V6AsN2 (P312, #149) / r2SCAN (remark: doubtful: it includes the strain energy of another functional's geometry) / formation energy: -0.58 eV/atom
InGa2N3 (Cm), -3% uniaxial strain along [010] / PBEsol / longest distance from In to its first shell of neighbours: 2.156 Å / mean transverse strain: 0.783 %
MnFeNi2P2 (Pmn2_1, #31), -2% uniaxial strain along [100] / PBE / volume: 11.1 Å³/atom
Sn2CGe (P3m1, #156), +2% uniaxial strain along [0001], other dimensions held / r2SCAN / density of states within about 0.2 eV of the Fermi level: 0.217 states/eV per atom / mean Fermi velocity: 3.972 10⁵ m/s
Ti2MoRu3Si3 (Amm2, #38) / r2SCAN / density of states within about 0.2 eV of the Fermi level: 0.699 states/eV per atom
HfZrNbN3 (I4mm), -2% biaxial strain in the (110) plane / LDA (remark: doubtful: the average over energy may be far from the value at the Fermi level itself, and can even change the other way) / density of states within about 0.2 eV of the Fermi level: 0.330 states/eV per atom
CoAgCuAl (I-4m2, #119), +2% biaxial strain in the (001) plane / PBE / magnetic moment: 0.00 μB/atom
BiF3 (P63/mmc) / LDA / volume: 12.6 Å³/atom [experimental value: BiF3 (Fm-3m): volume = 12.10 Å³/atom (295 K, diffraction)]
LaPt5 (P6/mmm, #191), +3.6% shear strain between [1-100] and [11-20] / PBE+SOC (remark: doubtful) / density of states within about 0.2 eV of the Fermi level: 0.715 states/eV per atom
NiAs-type MgTe, +2% biaxial strain in the (10-10) plane / GW (G₀W₀@PBE) / computed band gap: 1.57 eV [experimental value: unstrained MgTe (phase not stated): band gap = 3.6 eV]
CaSrNF (R3m, #160) / PBEsol / lowest optical phonon at the zone centre (negative if imaginary): 123.7 cm⁻¹ / mean electronic relative permittivity: 4.628 / long-wavelength refractive index (mean over directions): 2.151
Ti2NbN3 (P-3m1, #164) / PBEsol / lattice constant a: 3.008 Å / lattice constant c: 7.434 Å / density: 6.576 g/cm³ / mean distance to the nearest neighbour: 2.116 Å